With TASK, we obtain for HIrS2 (space group R3m) an electron band mass of 0.60 m_0.

Calculations on AgAuMgTi (space group F-43m) with PBEsol yield a formation enthalpy of -0.3 eV atom⁻¹.

With HSE06, we obtain for Pb4SnTe5 (space group I4/mmm) a calculated bandgap energy of 0.9 eV. When Pb0.8Sn0.2Te (alloy, Fm-3m) is measured, the band gap is 0.21 eV (300 K, p-type, electrolyte contact, near-surface region, capacitance-voltage extrapolation).

Calculations on antiferrodistortive O3SrTi with rigid-ion Morse (force field) (remark: doubtful) yield a cell volume per atom of 12 Å³/atom. Measurements on it find a volume of 11.84 Å³/atom (diffraction).

With optB86b-vdW, we obtain for In5Sr (space group P6/mmm) a formation enthalpy of -0.3 eV atom⁻¹.

Calculations on L21 AlCo2Nb with TM yield a density of electronic states g(E) within roughly 0.2 eV on either side of the Fermi level of 0.243 states/eV per atom, a mean magnitude of the group velocity on the Fermi surface of 3.945 10⁵ m/s, an electron spin polarization in an energy window around EF of 99.57 % and a max. atomic spin moment ms of 1.063 μB. As measured, AlCo2Nb (Fm-3m) has an ordered moment of 0.67 μB (for Co).

With SevenNet-l3i5 (machine-learned potential), we obtain for MgFePt2 (space group P4/mmm) (remark: doubtful: it relaxed to a cell whose proportions differ from the given one's by over 8%) a cell volume per atom of 14 Å³/atom.

With rSCAN, we obtain for GaHfIrRu (space group F-43m) a density of electronic states g(E) within roughly 0.2 eV on either side of the Fermi level of 0.079 states/eV per atom.

With HSE06, we obtain for CuF4Sr (space group I4/mcm) a lowest q = 0 optical phonon frequency ν_opt (minus sign if imaginary) of 83.96 cm-1.

With SCAN, we obtain for C4MgSr (space group Cmmm) a cell volume per atom of 17 Å³/atom.

With rVV10, we obtain for F2OS (space group P1) a lowest q = 0 optical phonon frequency ν_opt (minus sign if imaginary) of 66.50 cm-1.

With optB86b-vdW, we obtain for Al2Ca2MgSe6 (space group P1) a harmonic mean of the directional hole effective masses of 1.691 m_0.

With LDA, we obtain for Ir2ZnAl (space group P4/mmm) (remark: doubtful) a mean magnitude of the group velocity on the Fermi surface of 9.989 10⁵ m/s.

With r²SCAN, we obtain for ZnCd4S3Te2 (space group P1) a mass density of 5.227 g/cm3, a mean nearest-neighbour (NN) spacing of 2.515 Å, a lattice constant a of 6.042 Å, a length of lattice vector b of 7.350 Å, a lattice constant c of 7.403 Å and an average distance from Zn to its 4 nearest neighbors of 2.437 Å.

With r²SCAN, we obtain for Ga4S4SeTe (space group Imm2) (remark: doubtful: the k-mesh, or the interpolation on it, may be too coarse) an average linear CTE at 300 K of 8.208 ppm/K and a thermodynamic Grüneisen parameter γth at 300 K of 0.522.

Calculations on C5Nb2Si2Zr (space group R3m) with PBEsol yield a lowest q = 0 optical phonon frequency ν_opt (minus sign if imaginary) of 35.97 cm-1.